DFT results

We ran r²SCAN on Au$_{5}$Li in P4/mmm and found that its density is 16.40 g/cm³, its mean distance to the nearest neighbour is 2.797 Å, its lattice constant a is 2.858 Å, its lattice constant c is 12.30 Å and its mean distance from the Li site to its 12 nearest neighbours is 2.776 Å. We ran MS-B86bl on iron diboride (FeB$_{2}$) in Pmmn and found that its volume is 7.6 Å³/atom. Experimentally, FeB2 (P6/mmm) has a volume of 8.12 Å³/atom (diffraction). We ran r²SCAN on In4Al2PSb5 in P3m1 and found that its lattice constant a is 4.451 Å, its lattice constant c is 22.10 Å, its density is 5.048 g/cm³, its mean distance to the nearest neighbour is 2.703 Å, its shortest distance from In to its first shell of neighbours is 2.572 Å and its longest distance from In to its first shell of neighbours is 2.839 Å. We ran vdW-DF2 on SrZnOTe in P6$_{3}$mc and found that its volume is 25.6 Å³/atom. We ran HSE06 on Ti$_{2}$Pt$_{2}$PbSi in P$\bar{4}$m2 and found that its volume is 18.5 Å³/atom. When CoPd$_{3}$ in I4/mmm is calculated with r²SCAN, the net moment is 0.73 μB/atom. Experimentally, CoPd3 (phase not stated) has a saturation moment per atom of 0.84 μB. We ran GGA-PBEsol on magnesium hexafluorostannate (MgSnF$_{6}$) in C2/m and found that its volume is 14.6 Å³/atom. We ran GGA-PBEsol on Hf$_{2}$ZrTi$_{3}$N$_{6}$ in C2/m (+1.6% uniaxial deformation along [100], cell otherwise fixed) and found that its density of states within about 0.4 eV of the Fermi level is 0.389 states/eV per atom, its energy relative to the unstrained cell is 3.974 meV/atom and its uniaxial stress, positive in tension is 7.464 GPa. We ran vdW-DF on Cd5Ag in P-6m2 (remark: doubtful) and found that its density of states within about 0.2 eV of the Fermi level is 0.307 states/eV per atom. When PdNiCuIn in I$\bar{4}$m2 is calculated with HSE12, the density of states within about 0.2 eV of the Fermi level is 0.202 states/eV per atom and the mean Fermi velocity is 12.14 10⁵ m/s. We ran GGA-PBEsol on Mg$_{2}$Cd$_{3}$S$_{2}$Se$_{3}$ in R3m and found that its hole mass (harmonic mean over directions) is 0.315 m_e. We ran HSE06 on ScNaSSe in R3m and found that its computed smallest direct gap is 3.236 eV. We ran HSE12s on TaGe2 in P6222 (at 15 GPa) and found that its lowest optical phonon at the zone centre (negative if imaginary) is 76.14 cm⁻¹. When TiNiAl$_{2}$ in Cmcm (cell parameters taken from ScNiAl$_{2}$) is calculated with r²SCAN, the electron-phonon coupling constant λ is 0.597 and the electrons' mean free path at 300 K is 3.239 nm. We ran GGA-PBEsol on Li$_{3}$PTeSe$_{3}$ in Cm ((100) biaxial strain, ε = +0.75%) (remark: without LO-TO splitting) and found that its top optical phonon is 419 cm-1. We ran r2SCAN+D3(BJ) on ZrMo$_{3}$S$_{6}$Te$_{2}$ in P3m1 and found that its net moment is 0.00 μB/atom. We ran GGA-PBEsol on AgAlSnSe$_{4}$ in I$\bar{4}$ (remark: without LO-TO splitting) and found that its top optical phonon is 357 cm-1. When Zn$_{3}$Se$_{2}$Te in C222 is calculated with GGA-PBEsol, the computed band gap is 0.16 eV. We ran LDA on Ti$_{3}$MoNi$_{2}$ in P4/mmm and found that its computed band gap is 0.00 eV. We ran LDA on Na$_{2}$Rb$_{2}$SSe in P4mm (remark: doubtful: it includes the strain energy of another functional's geometry) and found that its energy of formation is -0.86 eV/atom. We ran GGA-PBEsol on NiPtAl$_{2}$ in P4/mmm (under uniaxial strain of +0.8% in the [001] direction) and found that its density of states within about 0.2 eV of the Fermi level is 0.424 states/eV per atom and its mean Fermi velocity is 6.444 10⁵ m/s. When Ag$_{5}$Zn in P$\bar{6}$m2 is calculated with LDA, the volume is 15.7 Å³/atom. We ran GGA-PBEsol on RaMgAsH in P3m1 and found that its elastic Debye temperature is 245.4 K. We ran HSE06 on metacinnabar (mercuric sulfide) (under uniaxial strain of -1% in the [001] direction) and found that its computed band gap is 0.39 eV. Measurements on HgS (F-43m) find an optical gap of 0.54 eV (film, absorption edge from transmission and reflection). We ran PBEsol+DMFT on lithium niobite (LiNbO$_{2}$) in R3m and found that its largest lasting moment of a d shell in the paramagnet is 0.000 μB and its largest instantaneous moment of a d shell is 1.511 μB. When LuCo$_{2}$ in I4$_{1}$/amd is calculated with HISS, the density of states within about 0.4 eV of the Fermi level is 0.477 states/eV per atom, the spin polarisation near the Fermi level is -56.55 % and the largest spin moment on one atom is 1.494 μB. When InBSb$_{2}$ in Pmm2 is calculated with GGA-PBEsol, the density of states within about 0.2 eV of the Fermi level is 0.418 states/eV per atom. We ran HSE06 on AgInTeSe in P1 and found that its computed band gap is 0.00 eV. When cobalt digermanide (CoGe$_{2}$) in Fm$\bar{3}$m is calculated with MACE-MPA-0 (machine-learned potential), the energy of formation is -0.16 eV/atom. When CaPbHf$_{2}$O$_{6}$ in Imm2 (+3% equibiaxial strain in (100), other strain components zero) is calculated with GGA-PBEsol, the lowest optical phonon at the zone centre (negative if imaginary) is -57.37 cm⁻¹, the mean electronic relative permittivity is 5.430 and the long-wavelength refractive index (mean over directions) is 2.330. When C49 hafnium disilicide in Cmcm (at 8 GPa) is calculated with r²SCAN (remark: without LO-TO splitting), the top optical phonon is 486 cm-1. We ran rVV10 on W$_{2}$Mo$_{2}$Te$_{3}$S$_{3}$Se$_{2}$ in Pm (remark: doubtful: it relaxed to a cell whose proportions differ from the given one's by over 8%) and found that its energy of formation is -0.50 eV/atom.